HSE06 predicts that chalcopyrite As₂SnZn ([001] axis strained uniaxially by -0.8%) has a volume per atom of 25.4 A^3/atom. Experiment gives unstrained As2SnZn (I-42d) a volume of 25.04 Å³/atom (diffraction).
HSE06 predicts that H₆OsTh [R3̄m] (under an applied pressure of 2 GPa) has a volume per atom of 8.4 A^3/atom.
r2SCAN gives YRuSi [P4/nmm] a volume per atom of 19.2 A^3/atom.
r2SCAN gives W2Cu [Fmmm] a volume per atom of 14.7 A^3/atom.
PET-OMat-S (machine-learned potential) predicts that β-N₄Si₃ has a volume per atom of 10.6 A^3/atom. Measurements on N4Si3 (P63/m) find a volume of 10.40 Å³/atom (295 K, diffraction).
PBEsol gives Ti4Pt4PbSi3 [I-42m] a volume per atom of 17.5 A^3/atom.
r2SCAN predicts that AgB₂LiS₄ [I4̄] has a volume per atom of 15.5 A^3/atom.
EAM (force field) gives purple gold (Al₂Au) (-1.5% (111) biaxial strain) a volume per atom of 20.3 A^3/atom. Experiment gives unstrained Al2Au (Fm-3m) a volume of 18.00 Å³/atom (diffraction).
r2SCAN predicts that Ag₂O [Pnma] has a volume per atom of 14.4 A^3/atom. In the lab, Ag2O (Pn-3m) shows a volume of 17.50 Å³/atom (diffraction).
PET-OMat-S (machine-learned potential) gives Al₃As₃Bi₂In₂ [Imm2] a volume per atom of 29.6 A^3/atom.
rVV10 predicts that 2H-WSe2 [P63/mmc] has a volume per atom of 21.4 A^3/atom. Measurements on it find a volume of 20.26 Å³/atom (diffraction).
PBEsol predicts that Br₆LaRbSn [P312] has a volume per atom of 40.7 A^3/atom.
r2SCAN+SOC predicts that SiW [P4/nmm] ([100] axis strained uniaxially by -1%) has a volume per atom of 13.9 A^3/atom.
BEEF-vdW gives RuV₄W [Cmmm] a volume per atom of 13.9 A^3/atom.
HSE06 gives hexagonal GeMn₃ [P6₃/mmc] a volume per atom of 16.5 A^3/atom.
PBEsol+D3 gives BeZn3Se4 [P-43m] a volume per atom of 20.4 A^3/atom.